Relaxed structures from a DFT study of Rh on In's site in In2O3 (Ia-3)

They can include metastable forms and reference structures, such as a clean host or a free molecule. Learned potentials proposed many of the starting structures, and made any amorphous part.

A periodic cell (In31O48Rh, charge +4), relaxed in HSE06 with forces of up to 0.12 eV/Å left:
80
Lattice="0 0 -10.1568 0 10.1568 0 10.1568 0 0" pbc="T T T"
In 0.001 5.085 -10.153
In 5.082 5.084 -10.151
In 5.084 0.012 -10.147
In 7.594 2.216 -10.145
In 2.568 2.915 -10.102
In 2.577 7.956 -10.146
O 8.875 8.94 -9.398
O 3.709 1.371 -9.192
O 6.514 3.748 -9.176
O 1.404 6.519 -9.178
O 9.389 1.277 -8.922
O 1.225 9.41 -8.871
O 6.526 0.981 -8.752
O 0.958 3.703 -8.791
O 8.806 6.133 -8.763
O 6.05 6.528 -8.824
O 4.037 8.776 -8.794
O 3.732 4.133 -8.715
In 5.095 2.59 -7.934
In 0.007 7.592 -7.944
In 7.964 0.011 -7.576
In 2.92 0.059 -7.588
In 2.221 5.091 -7.569
In 7.281 5.111 -7.604
In 5.061 7.619 -7.268
In 0.053 2.563 -7.239
O 1.372 0.966 -6.455
O 8.836 4.118 -6.518
O 3.739 6.069 -6.483
O 9.197 8.761 -6.506
O 6.428 9.189 -6.505
O 4.136 1.445 -6.422
O 6.072 3.68 -6.419
O 0.982 6.512 -6.415
O 8.777 1.364 -6.11
O 6.491 6.432 -6.056
O 1.438 3.732 -6.022
O 3.641 8.835 -6.04
In 0.012 0.009 -5.074
In 5.084 0.006 -5.074
In 2.587 2.222 -5.062
In 7.618 2.888 -5.096
In 0.004 5.085 -5.075
In 5.085 5.084 -5.073
In 7.582 7.947 -5.083
In 2.55 7.28 -5.05
O 6.524 1.334 -4.106
O 3.678 3.737 -4.089
O 8.728 6.437 -4.122
O 1.391 8.805 -4.029
O 9.187 3.654 -3.73
O 6.429 4.099 -3.663
O 4.097 6.491 -3.727
O 6.037 8.726 -3.722
O 8.801 9.215 -3.692
O 3.741 0.979 -3.643
O 0.978 1.41 -3.634
O 1.334 6.049 -3.63
In 5.109 2.55 -2.876
In 10.116 7.599 -2.907
In 2.206 0.006 -2.567
In 7.947 5.074 -2.575
In 7.241 10.113 -2.559
In 2.889 5.059 -2.539
In 0.014 2.584 -2.2
In 5.072 7.58 -2.211
O 1.364 4.042 -1.379
O 6.433 6.037 -1.431
O 9.206 6.463 -1.361
O 3.647 9.199 -1.395
O 8.947 0.754 -1.277
O 6.136 1.395 -1.349
O 4.118 3.639 -1.322
O 0.777 8.87 -1.212
O 8.763 3.643 -0.962
O 3.65 6.426 -0.968
O 6.455 8.801 -0.945
O 1.287 1.224 -0.763
Rh 0.002 0.002 -0.004
In 7.599 7.247 -0.045

A periodic cell (In31O48Rh, charge +4, net moment 2 μB), relaxed in HSE06 with forces of up to 0.11 eV/Å left:
80
Lattice="0 0 -10.1568 0 10.1568 0 10.1568 0 0" pbc="T T T"
In 5.093 -0.001 -10.14
In 7.62 2.217 -10.104
In 2.552 2.899 -10.097
In 0.001 5.085 -10.142
In 5.089 5.09 -10.142
O 8.886 8.944 -9.41
O 3.707 1.366 -9.2
O 6.515 3.751 -9.167
O 1.418 6.52 -9.175
O 9.352 1.31 -8.927
O 1.218 9.41 -8.871
O 0.963 3.709 -8.786
O 8.807 6.139 -8.761
O 6.05 6.535 -8.823
O 4.028 8.768 -8.799
O 6.496 0.978 -8.727
O 3.734 4.131 -8.732
In 5.09 2.583 -7.938
In 0.017 7.588 -7.94
In 2.915 0.046 -7.607
In 7.956 0.017 -7.578
In 2.222 5.099 -7.583
In 7.291 5.109 -7.618
In 0.033 2.562 -7.266
In 5.061 7.628 -7.274
O 1.343 0.936 -6.489
O 8.833 4.116 -6.524
O 3.752 6.057 -6.467
O 9.185 8.757 -6.516
O 6.422 9.191 -6.499
O 4.113 1.439 -6.418
O 6.065 3.675 -6.409
O 0.991 6.51 -6.404
O 8.771 1.359 -6.106
O 6.513 6.441 -6.07
O 1.439 3.73 -6.027
O 3.645 8.84 -6.022
In 5.096 0.028 -5.084
In 2.507 2.163 -5.117
In 7.627 2.879 -5.101
In 0 5.084 -5.075
In 5.152 5.119 -5.095
In 7.597 7.955 -5.088
In 10.154 10.145 -5.078
In 2.55 7.274 -5.047
O 6.537 1.325 -4.088
O 3.594 3.728 -4.109
O 8.727 6.433 -4.118
O 1.413 8.812 -4.027
O 0.969 1.399 -3.66
O 9.177 3.651 -3.736
O 6.406 4.093 -3.662
O 4.102 6.407 -3.722
O 6.007 8.725 -3.729
O 8.796 9.197 -3.69
O 3.745 1.135 -3.617
O 1.337 6.049 -3.621
In 10.121 7.607 -2.895
In 5.197 2.545 -2.801
In 7.959 5.07 -2.567
In 2.198 0.027 -2.545
In 2.849 5.107 -2.461
In 7.256 10.088 -2.545
In 0.01 2.575 -2.205
In 5.076 7.58 -2.208
O 4.113 3.655 -1.355
O 1.36 4.04 -1.371
O 6.43 6.027 -1.436
O 9.208 6.46 -1.354
O 3.678 9.212 -1.429
O 8.967 0.735 -1.298
O 6.178 1.387 -1.32
O 0.812 8.86 -1.226
O 8.759 3.644 -0.972
O 3.659 6.447 -0.961
O 6.47 8.792 -0.949
O 1.281 1.24 -0.772
In 7.604 7.242 -0.049
In 2.558 7.98 -0.011
Rh 10.151 10.152 -0.003

A periodic cell (In31O48Rh, charge +3, net moment 3 μB), relaxed in HSE06:
80
Lattice="0 0 -10.1568 0 10.1568 0 10.1568 0 0" pbc="T T T"
In 2.555 2.908 -10.108
O 8.864 8.938 -9.386
O 3.695 1.36 -9.206
O 6.512 3.742 -9.187
O 1.405 6.503 -9.183
O 9.396 1.286 -8.944
O 1.22 9.384 -8.871
O 6.507 0.977 -8.755
O 0.952 3.694 -8.798
O 8.798 6.125 -8.769
O 6.043 6.526 -8.833
O 4.032 8.767 -8.801
O 3.729 4.125 -8.721
In 0 7.593 -7.956
In 5.092 2.575 -7.948
In 2.907 0.051 -7.602
In 2.21 5.093 -7.584
In 7.273 5.103 -7.617
In 7.951 10.153 -7.596
In 5.051 7.613 -7.276
In 0.052 2.558 -7.248
O 1.36 0.954 -6.463
O 8.83 4.112 -6.529
O 3.731 6.064 -6.488
O 9.18 8.75 -6.506
O 6.412 9.183 -6.516
O 4.125 1.437 -6.429
O 6.063 3.67 -6.428
O 0.972 6.513 -6.417
O 8.765 1.357 -6.132
O 6.485 6.424 -6.067
O 1.438 3.731 -6.033
O 3.628 8.831 -6.046
In 5.077 0 -5.081
In 10.156 0 -5.081
In 2.575 2.211 -5.066
In 7.612 2.882 -5.108
In 5.077 5.078 -5.081
In 10.156 5.078 -5.081
In 2.542 7.274 -5.054
In 7.579 7.945 -5.095
O 6.527 1.325 -4.115
O 3.669 3.732 -4.095
O 8.716 6.425 -4.128
O 1.389 8.799 -4.03
O 0.974 1.406 -3.656
O 9.182 3.643 -3.745
O 6.424 4.092 -3.673
O 4.091 6.486 -3.734
O 6.029 8.719 -3.733
O 8.794 9.202 -3.698
O 3.742 0.973 -3.646
O 1.324 6.044 -3.633
In 5.103 2.543 -2.886
In 10.102 7.598 -2.914
In 2.203 0.003 -2.566
In 7.944 5.063 -2.578
In 7.247 10.104 -2.559
In 2.881 5.053 -2.545
In 10.155 2.563 -2.206
In 5.062 7.581 -2.213
O 6.122 1.389 -1.361
O 1.356 4.031 -1.392
O 6.425 6.031 -1.44
O 9.203 6.463 -1.364
O 3.647 9.18 -1.407
O 8.934 0.772 -1.291
O 4.111 3.63 -1.328
O 0.758 8.87 -1.218
O 8.75 3.652 -0.978
O 3.642 6.414 -0.975
O 6.46 8.796 -0.956
O 1.291 1.218 -0.776
In 7.599 7.248 -0.054
In 5.077 0 -0.003
Rh 10.155 0 -0.003
In 7.59 2.204 -0.006
In 5.077 5.078 -0.002
In 10.156 5.078 -0.003
In 2.565 7.952 0.001

A periodic cell (In31O48Rh, charge +2, net moment 2 μB), relaxed in HSE06 with forces of up to 0.17 eV/Å left:
80
Lattice="0 0 -10.1568 0 10.1568 0 10.1568 0 0" pbc="T T T"
In 7.604 2.198 -10.113
In 2.541 2.889 -10.127
O 8.837 8.883 -9.305
O 3.683 1.358 -9.2
O 6.508 3.75 -9.178
O 1.394 6.531 -9.183
O 9.284 1.315 -8.878
O 1.201 9.441 -8.901
O 0.956 3.704 -8.803
O 8.791 6.084 -8.762
O 6.037 6.532 -8.829
O 4.001 8.758 -8.806
O 6.448 0.974 -8.739
O 3.723 4.122 -8.732
In 5.083 2.568 -7.952
In 10.121 7.585 -7.957
In 2.915 0.052 -7.602
In 2.201 5.094 -7.595
In 7.264 5.099 -7.61
In 7.969 10.147 -7.622
In 0.027 2.541 -7.273
In 5.05 7.618 -7.279
O 1.36 0.947 -6.487
O 8.821 4.11 -6.522
O 3.728 6.06 -6.492
O 9.19 8.738 -6.469
O 6.418 9.181 -6.52
O 4.121 1.438 -6.421
O 6.054 3.665 -6.423
O 0.969 6.505 -6.425
O 8.757 1.35 -6.099
O 6.487 6.425 -6.06
O 1.425 3.722 -6.045
O 3.638 8.828 -6.049
In -0.001 0 -5.081
In 5.077 -0.001 -5.081
In 2.558 2.204 -5.066
In 7.618 2.879 -5.1
In 5.077 5.078 -5.081
In 10.156 5.078 -5.081
In 2.537 7.277 -5.062
In 7.596 7.952 -5.095
O 6.516 1.328 -4.112
O 3.668 3.731 -4.101
O 8.729 6.435 -4.117
O 1.397 8.806 -4.063
O 0.964 1.419 -3.693
O 9.185 3.652 -3.737
O 6.426 4.096 -3.67
O 4.1 6.49 -3.739
O 6.034 8.717 -3.741
O 8.795 9.209 -3.675
O 3.737 0.975 -3.642
O 1.333 6.045 -3.64
In 5.104 2.539 -2.883
In 10.128 7.615 -2.888
In 2.89 5.057 -2.552
In 7.953 5.063 -2.566
In 7.239 10.103 -2.559
In 2.186 0.009 -2.541
In 0.033 2.571 -2.205
In 5.071 7.588 -2.21
O 6.154 1.398 -1.356
O 1.363 4.071 -1.4
O 6.431 6.034 -1.43
O 9.198 6.452 -1.359
O 3.706 9.182 -1.422
O 8.953 0.714 -1.261
O 4.117 3.623 -1.332
O 0.869 8.843 -1.283
O 8.76 3.625 -0.979
O 3.646 6.406 -0.983
O 6.471 8.798 -0.962
O 1.317 1.272 -0.858
In 5.077 0 -0.003
Rh 10.155 0.001 -0.001
In 5.077 5.078 -0.003
In 10.155 5.078 -0.003
In 7.613 7.266 -0.035
In 2.55 7.958 -0.05

A periodic cell (In31O48Rh, charge +1, net moment 1 μB), relaxed in HSE06:
80
Lattice="0 0 -10.1568 0 10.1568 0 10.1568 0 0" pbc="T T T"
In 7.628 2.176 -10.141
In 2.529 2.875 -10.137
O 8.841 8.916 -9.325
O 3.665 1.349 -9.208
O 6.515 3.738 -9.192
O 1.416 6.455 -9.19
O 9.27 1.331 -8.875
O 1.276 9.301 -8.872
O 0.96 3.676 -8.815
O 8.806 6.107 -8.758
O 6.052 6.521 -8.836
O 4.054 8.747 -8.816
O 6.434 0.972 -8.74
O 3.731 4.109 -8.738
In 5.085 2.55 -7.962
In 0.017 7.623 -7.985
In 2.877 0.023 -7.634
In 7.975 -0.001 -7.637
In 2.201 5.086 -7.612
In 7.275 5.094 -7.627
In 0.018 2.528 -7.29
In 5.064 7.619 -7.288
O 1.349 0.956 -6.488
O 8.822 4.106 -6.529
O 3.736 6.054 -6.504
O 9.189 8.736 -6.478
O 6.426 9.184 -6.522
O 4.107 1.425 -6.433
O 6.055 3.661 -6.43
O 0.973 6.51 -6.429
O 8.747 1.347 -6.091
O 1.424 3.727 -6.054
O 6.494 6.421 -6.066
O 3.639 8.823 -6.061
In 2.548 2.198 -5.073
In 7.616 2.879 -5.1
In -0.001 5.076 -5.087
In 5.078 5.076 -5.087
In 2.54 7.273 -5.073
In 7.608 7.954 -5.1
In -0.001 10.154 -5.087
In 5.078 10.155 -5.087
O 6.516 1.329 -4.112
O 3.661 3.731 -4.108
O 8.732 6.425 -4.12
O 1.408 8.805 -4.082
O 3.73 0.968 -3.651
O 0.966 1.416 -3.695
O 9.182 3.641 -3.744
O 6.42 4.098 -3.669
O 4.101 6.491 -3.744
O 6.048 8.727 -3.741
O 8.807 9.196 -3.685
O 1.333 6.046 -3.644
In 5.091 2.532 -2.887
In 10.137 7.624 -2.884
In 7.955 5.066 -2.562
In 2.88 5.058 -2.547
In 7.279 10.129 -2.54
In 2.18 10.153 -2.537
In 10.139 2.529 -2.189
In 5.071 7.602 -2.211
O 6.101 1.405 -1.358
O 1.349 4.045 -1.416
O 6.425 6.043 -1.435
O 9.196 6.476 -1.358
O 3.722 9.18 -1.434
O 8.88 0.851 -1.3
O 4.104 3.631 -1.338
O 0.886 8.821 -1.298
O 8.739 3.697 -0.983
O 3.64 6.414 -0.982
O 6.491 8.804 -0.966
O 1.314 1.236 -0.848
In -0.001 5.076 -0.009
In 5.078 5.076 -0.009
In 7.627 7.278 -0.036
In 2.528 7.975 -0.032
Rh 0 10.155 -0.008
In 5.078 10.154 -0.009

A periodic cell (In31O48Rh), relaxed in HSE06:
80
Lattice="0 0 -10.1568 0 10.1568 0 10.1568 0 0" pbc="T T T"
In 2.517 2.861 -10.151
In 7.641 2.169 -10.143
O 8.816 8.86 -9.252
O 3.664 1.345 -9.198
O 6.51 3.731 -9.187
O 1.425 6.429 -9.191
O 9.249 1.341 -8.862
O 0.961 3.665 -8.814
O 6.053 6.513 -8.823
O 4.078 8.739 -8.815
O 1.295 9.249 -8.819
O 6.429 0.968 -8.733
O 3.729 4.104 -8.738
O 8.811 6.077 -8.742
In 5.082 2.541 -7.964
In 0.015 7.642 -7.99
In 2.86 0.008 -7.642
In 2.194 5.083 -7.617
In 7.276 5.086 -7.624
In 7.986 10.14 -7.645
In 0.008 2.517 -7.297
In 5.069 7.621 -7.28
O 1.344 0.961 -6.494
O 8.819 4.102 -6.516
O 3.735 6.052 -6.501
O 6.425 9.185 -6.513
O 4.103 1.42 -6.429
O 6.051 3.658 -6.423
O 0.97 6.511 -6.428
O 9.187 8.73 -6.432
O 8.738 1.344 -6.08
O 1.42 3.73 -6.055
O 6.498 6.42 -6.054
O 3.642 8.82 -6.057
In 5.077 -0.001 -5.081
In 10.155 0 -5.081
In 2.54 2.195 -5.076
In 7.62 2.879 -5.088
In 5.077 5.078 -5.081
In 10.155 5.078 -5.081
In 2.534 7.277 -5.073
In 7.614 7.96 -5.086
O 6.512 1.336 -4.106
O 3.657 3.736 -4.107
O 8.735 6.426 -4.106
O 1.416 8.812 -4.082
O 0.967 1.426 -3.729
O 9.184 3.646 -3.733
O 6.419 4.104 -3.66
O 4.103 6.498 -3.739
O 6.052 8.736 -3.733
O 8.81 9.195 -3.668
O 3.73 0.972 -3.648
O 1.335 6.054 -3.646
In 5.085 2.535 -2.882
In 10.147 7.639 -2.864
In 2.168 0.016 -2.517
In 2.878 5.07 -2.538
In 7.96 5.072 -2.544
In 7.294 10.148 -2.52
In 10.139 2.514 -2.172
In 5.072 7.615 -2.199
O 1.343 4.079 -1.419
O 6.426 6.053 -1.423
O 3.726 9.188 -1.429
O 8.859 0.906 -1.343
O 6.076 1.416 -1.347
O 4.102 3.643 -1.339
O 9.194 6.491 -1.348
O 0.905 8.816 -1.299
O 8.729 3.727 -0.971
O 3.645 6.425 -0.974
O 6.49 8.811 -0.964
O 1.339 1.296 -0.91
In 5.077 0 -0.003
Rh 10.155 0.001 -0.002
In 5.077 5.078 -0.003
In 10.155 5.078 -0.003
In 7.638 7.295 -0.011
In 2.513 7.987 -0.019

A periodic cell (In31O48Rh, charge +4, net moment 4 μB), relaxed in HSE06:
80
Lattice="0 0 -10.1568 0 10.1568 0 10.1568 0 0" pbc="T T T"
In 7.597 2.196 -10.152
In 2.547 2.906 -10.103
O 8.863 8.941 -9.387
O 3.687 1.36 -9.205
O 6.512 3.739 -9.153
O 1.415 6.502 -9.188
O 9.382 1.289 -8.94
O 1.217 9.383 -8.868
O 0.953 3.695 -8.796
O 8.804 6.132 -8.771
O 6.045 6.522 -8.829
O 4.028 8.764 -8.807
O 6.497 0.98 -8.748
O 3.734 4.129 -8.723
In 5.075 2.561 -7.956
In 0.005 7.598 -7.958
In 2.904 0.05 -7.606
In 2.209 5.09 -7.584
In 7.297 5.125 -7.621
In 7.949 10.154 -7.594
In 0.052 2.553 -7.253
In 5.043 7.62 -7.282
O 1.363 0.955 -6.467
O 8.82 4.109 -6.525
O 3.733 6.063 -6.47
O 9.18 8.749 -6.506
O 6.414 9.169 -6.512
O 4.132 1.44 -6.428
O 6.06 3.687 -6.429
O 0.972 6.51 -6.423
O 8.767 1.356 -6.13
O 6.475 6.416 -6.059
O 1.434 3.731 -6.028
O 3.628 8.832 -6.049
In 5.077 0 -5.081
In 10.155 0 -5.081
In 2.564 2.206 -5.068
In 7.635 2.868 -5.092
In 5.077 5.078 -5.081
In 10.155 5.078 -5.081
In 2.519 7.288 -5.07
In 7.59 7.95 -5.094
O 6.526 1.324 -4.113
O 3.679 3.74 -4.103
O 8.72 6.425 -4.134
O 1.387 8.8 -4.032
O 0.975 1.407 -3.655
O 9.182 3.646 -3.739
O 6.421 4.093 -3.691
O 4.094 6.469 -3.733
O 6.022 8.715 -3.733
O 8.791 9.2 -3.695
O 3.74 0.987 -3.65
O 1.334 6.047 -3.637
In 5.111 2.536 -2.879
In 10.102 7.603 -2.908
In 2.205 0.002 -2.568
In 7.946 5.066 -2.578
In 7.25 10.106 -2.556
In 2.857 5.031 -2.541
In 10.149 2.558 -2.204
In 5.079 7.596 -2.206
O 6.126 1.392 -1.355
O 1.351 4.024 -1.39
O 6.42 6.027 -1.439
O 9.201 6.461 -1.365
O 3.657 9.176 -1.413
O 8.937 0.772 -1.294
O 4.109 3.635 -1.333
O 0.772 8.867 -1.222
O 8.74 3.654 -0.974
O 3.643 6.417 -1.009
O 6.468 8.796 -0.957
O 1.29 1.215 -0.775
In 7.608 7.25 -0.059
In 5.077 0 -0.003
Rh 10.155 0 -0.003
In 5.077 5.078 -0.003
In 10.156 5.078 -0.002
In 2.557 7.96 -0.01

A periodic cell (In31O48Rh, charge +4), relaxed in DD-RSH-CAM with forces of up to 0.14 eV/Å left:
80
Lattice="0 0 -10.1568 0 10.1568 0 10.1568 0 0" pbc="T T T"
In 5.082 5.078 -10.152
Rh 0.005 10.155 -10.151
In 5.083 0.001 -10.148
In 7.627 2.188 -10.088
In 2.539 2.886 -10.115
In 0.012 5.083 -10.148
O 8.864 8.873 -9.287
O 3.699 1.369 -9.19
O 6.509 3.737 -9.167
O 1.398 6.553 -9.172
O 9.285 1.311 -8.882
O 1.203 9.489 -8.903
O 0.974 3.717 -8.78
O 8.794 6.081 -8.764
O 6.053 6.515 -8.807
O 4 8.769 -8.803
O 6.457 0.969 -8.726
O 3.734 4.124 -8.739
In 5.089 2.57 -7.95
In 10.118 7.589 -7.945
In 2.926 0.071 -7.608
In 2.213 5.117 -7.608
In 7.284 5.098 -7.629
In 7.986 10.142 -7.622
In 0.035 2.527 -7.288
In 5.031 7.627 -7.29
O 1.382 0.983 -6.475
O 8.827 4.107 -6.501
O 3.733 6.078 -6.479
O 9.193 8.754 -6.451
O 6.43 9.153 -6.512
O 4.137 1.444 -6.41
O 6.077 3.707 -6.419
O 0.973 6.494 -6.427
O 8.774 1.357 -6.092
O 6.49 6.433 -6.052
O 3.64 8.84 -6.05
O 1.41 3.728 -6.009
In 0.007 0.006 -5.075
In 2.562 2.206 -5.068
In 7.629 2.868 -5.092
In 0.005 5.103 -5.073
In 5.081 5.101 -5.086
In 2.534 7.294 -5.063
In 7.611 7.968 -5.087
In 5.078 10.154 -5.08
O 6.505 1.337 -4.095
O 3.707 3.739 -4.107
O 8.746 6.449 -4.114
O 1.391 8.818 -4.045
O 0.98 1.429 -3.689
O 9.176 3.674 -3.722
O 6.435 4.095 -3.665
O 4.105 6.47 -3.727
O 6.032 8.732 -3.735
O 8.787 9.2 -3.668
O 3.728 1.019 -3.639
O 1.341 6.069 -3.647
In 10.138 7.638 -2.858
In 5.135 2.534 -2.845
In 2.176 0.021 -2.517
In 2.894 5.089 -2.524
In 7.957 5.061 -2.533
In 7.238 10.088 -2.537
In 0.063 2.59 -2.189
In 5.07 7.6 -2.203
O 1.381 4.091 -1.385
O 6.444 6.037 -1.409
O 9.193 6.445 -1.362
O 3.706 9.208 -1.419
O 6.18 1.391 -1.343
O 4.123 3.639 -1.344
O 0.879 8.848 -1.255
O 8.963 0.662 -1.23
O 8.777 3.611 -0.975
O 3.665 6.428 -0.979
O 6.46 8.786 -0.956
O 1.295 1.292 -0.86
In 7.63 7.283 -0.026
In 2.55 7.977 -0.049

A periodic cell (In31O48Rh, charge +4, net moment 4 μB), relaxed in DD-RSH-CAM:
80
Lattice="0 0 -10.1568 0 10.1568 0 10.1568 0 0" pbc="T T T"
Rh 0.007 0.005 -10.151
In 0.006 5.084 -10.15
In 5.084 5.085 -10.152
In 5.087 0.002 -10.148
In 7.65 2.17 -10.08
In 2.528 2.897 -10.123
O 8.882 8.868 -9.276
O 3.704 1.391 -9.209
O 6.495 3.716 -9.2
O 1.403 6.55 -9.167
O 9.3 1.303 -8.871
O 1.224 9.495 -8.931
O 0.974 3.718 -8.779
O 3.732 4.137 -8.766
O 8.806 6.074 -8.771
O 3.97 8.803 -8.836
O 6.46 0.958 -8.706
O 6.072 6.506 -8.709
In 5.087 2.567 -7.952
In 10.129 7.572 -7.94
In 7.33 4.996 -7.694
In 2.898 0.095 -7.633
In 2.229 5.11 -7.601
In 7.985 10.13 -7.619
In 4.964 7.705 -7.368
In 0.033 2.543 -7.278
O 1.341 0.953 -6.502
O 8.839 4.087 -6.508
O 3.828 6.101 -6.482
O 9.207 8.749 -6.452
O 6.418 9.067 -6.511
O 4.123 1.434 -6.418
O 6.058 3.707 -6.423
O 1.02 6.499 -6.414
O 8.754 1.34 -6.102
O 3.63 8.864 -6.06
O 1.472 3.743 -6.02
O 6.744 6.325 -5.948
In 0.005 0.006 -5.071
In 5.083 0.007 -5.071
In 2.498 2.106 -5.107
In 7.623 2.858 -5.097
In 0.006 5.087 -5.07
In 5.079 5.086 -5.074
In 2.545 7.313 -5.045
In 7.671 8.063 -5.036
O 3.397 3.866 -4.218
O 6.539 1.306 -4.084
O 8.693 6.43 -4.124
O 1.415 8.832 -4.043
O 0.962 1.422 -3.692
O 9.148 3.675 -3.729
O 6.337 4.068 -3.67
O 4.111 6.471 -3.725
O 6.046 8.737 -3.726
O 3.751 1.104 -3.635
O 1.327 6.085 -3.631
O 8.827 9.217 -3.64
In 10.135 7.625 -2.866
In 5.211 2.456 -2.774
In 2.186 0.038 -2.525
In 7.94 5.06 -2.546
In 2.838 5.174 -2.453
In 7.271 10.069 -2.511
In 0.045 2.603 -2.208
In 5.08 7.603 -2.192
O 4.098 3.662 -1.448
O 1.366 4.095 -1.371
O 6.435 6.029 -1.386
O 9.193 6.449 -1.363
O 3.711 9.211 -1.435
O 6.206 1.36 -1.306
O 0.87 8.864 -1.274
O 8.95 0.661 -1.209
O 8.767 3.611 -0.978
O 1.288 1.3 -0.869
O 3.671 6.451 -0.944
O 6.467 8.774 -0.936
In 2.519 7.999 -0.061
In 7.641 7.268 -0.022

A periodic cell (In31O48Rh, charge +3, net moment 3 μB), relaxed in DD-RSH-CAM with forces of up to 0.15 eV/Å left:
80
Lattice="0 0 -10.1568 0 10.1568 0 10.1568 0 0" pbc="T T T"
In 2.543 2.882 -10.125
In 2.623 7.91 -10.076
Rh 0.017 10.12 -10.128
O 8.837 8.964 -9.254
O 3.693 1.358 -9.204
O 6.487 3.747 -9.202
O 1.405 6.46 -9.163
O 9.573 1.284 -8.864
O 1.312 9.284 -8.921
O 6.526 1.002 -8.788
O 0.949 3.677 -8.795
O 8.795 6.124 -8.776
O 6.048 6.518 -8.822
O 4.085 8.771 -8.78
O 3.719 4.112 -8.737
In 5.088 2.575 -7.957
In 10.149 7.598 -7.947
In 2.898 0.043 -7.612
In 2.216 5.103 -7.601
In 7.271 5.106 -7.624
In 7.899 10.116 -7.587
In 5.055 7.603 -7.26
In 0.085 2.622 -7.18
O 1.363 0.973 -6.475
O 8.829 4.127 -6.503
O 3.729 6.067 -6.484
O 9.174 8.748 -6.459
O 6.396 9.171 -6.499
O 4.126 1.429 -6.443
O 6.07 3.681 -6.442
O 0.974 6.518 -6.409
O 8.767 1.362 -6.195
O 6.483 6.429 -6.064
O 1.459 3.763 -6.023
O 3.626 8.832 -6.042
In 5.084 0.004 -5.087
In 10.154 0.009 -5.091
In 2.586 2.219 -5.088
In 7.613 2.887 -5.112
In 0.002 5.079 -5.073
In 5.081 5.083 -5.084
In 2.549 7.277 -5.054
In 7.573 7.949 -5.085
O 6.541 1.331 -4.124
O 3.676 3.738 -4.107
O 8.703 6.406 -4.133
O 1.395 8.809 -3.988
O 3.765 0.999 -3.686
O 0.974 1.423 -3.711
O 9.182 3.641 -3.731
O 6.431 4.098 -3.683
O 1.333 6.042 -3.652
O 4.088 6.479 -3.724
O 6.032 8.733 -3.724
O 8.795 9.198 -3.696
In 10.088 7.565 -2.999
In 5.097 2.564 -2.916
In 2.254 0.069 -2.614
In 7.947 5.064 -2.565
In 2.881 5.048 -2.541
In 7.261 10.11 -2.546
In 10.149 2.532 -2.188
In 5.063 7.582 -2.213
O 6.039 1.372 -1.405
O 1.351 4.024 -1.389
O 6.447 6.044 -1.427
O 9.23 6.525 -1.36
O 3.582 9.159 -1.398
O 4.104 3.639 -1.344
O 8.836 0.85 -1.19
O 0.657 8.736 -1.179
O 8.743 3.685 -0.975
O 3.666 6.413 -0.968
O 6.435 8.796 -0.959
O 1.308 1.158 -0.904
In 7.474 2.235 -0.116
In 0.003 5.081 0
In 5.074 5.08 -0.004
In 7.6 7.276 -0.033
In 5.058 10.153 -0.006

A periodic cell (In31O48Rh, charge +2, net moment 2 μB), relaxed in DD-RSH-CAM with forces of up to 0.14 eV/Å left:
80
Lattice="0 0 -10.1568 0 10.1568 0 10.1568 0 0" pbc="T T T"
In 7.608 2.181 -10.118
In 2.54 2.896 -10.119
O 8.861 8.873 -9.319
O 3.704 1.372 -9.2
O 6.499 3.737 -9.179
O 1.385 6.55 -9.185
O 9.31 1.288 -8.865
O 1.213 9.473 -8.943
O 0.957 3.722 -8.792
O 8.781 6.083 -8.772
O 6.036 6.52 -8.822
O 3.998 8.77 -8.798
O 6.467 0.97 -8.749
O 3.715 4.124 -8.739
In 5.088 2.57 -7.956
In 10.106 7.578 -7.968
In 2.923 0.064 -7.603
In 2.198 5.095 -7.593
In 7.259 5.095 -7.61
In 7.984 10.152 -7.621
In 0.034 2.54 -7.269
In 5.052 7.618 -7.274
O 1.374 0.948 -6.468
O 8.815 4.111 -6.51
O 3.722 6.063 -6.485
O 9.191 8.744 -6.483
O 6.427 9.181 -6.51
O 4.125 1.433 -6.43
O 6.056 3.673 -6.428
O 0.969 6.495 -6.435
O 8.768 1.357 -6.101
O 6.479 6.429 -6.062
O 1.418 3.713 -6.043
O 3.647 8.824 -6.049
In 5.077 0 -5.081
In 10.155 -0.001 -5.081
In 2.563 2.202 -5.065
In 7.618 2.882 -5.099
In 5.077 5.078 -5.081
In 10.155 5.078 -5.081
In 2.536 7.274 -5.063
In 7.592 7.955 -5.097
O 6.507 1.333 -4.112
O 3.675 3.727 -4.099
O 8.736 6.443 -4.119
O 1.387 8.799 -4.061
O 3.726 0.976 -3.651
O 0.963 1.412 -3.679
O 9.186 3.661 -3.727
O 6.433 4.093 -3.677
O 1.339 6.045 -3.652
O 4.099 6.483 -3.734
O 6.029 8.724 -3.732
O 8.779 9.208 -3.693
In 5.102 2.538 -2.888
In 10.12 7.615 -2.894
In 2.895 5.062 -2.551
In 7.957 5.061 -2.569
In 7.231 10.093 -2.559
In 2.17 0.003 -2.541
In 0.049 2.578 -2.194
In 5.066 7.586 -2.205
O 6.156 1.387 -1.364
O 1.373 4.073 -1.39
O 6.44 6.032 -1.423
O 9.197 6.433 -1.37
O 3.687 9.186 -1.413
O 4.118 3.636 -1.339
O 0.843 8.867 -1.298
O 8.942 0.683 -1.218
O 8.77 3.606 -0.977
O 3.654 6.42 -0.983
O 6.451 8.784 -0.962
O 1.293 1.282 -0.843
In 5.077 0 -0.003
In -0.001 5.078 -0.002
In 5.077 5.078 -0.003
In 7.614 7.26 -0.042
In 2.546 7.976 -0.044
Rh 0 10.155 -0.003
